- cadmium(II) sulfide (space group No. 186): DFT-PBEsol (remark: without LO-TO splitting) top zone-centre optical mode 296 cm-1; vs experiment: CdS (F-43m): highest zone-centre phonon = 246 cm⁻¹ (film, 4.1 nm, 100 K, in situ resonant Raman)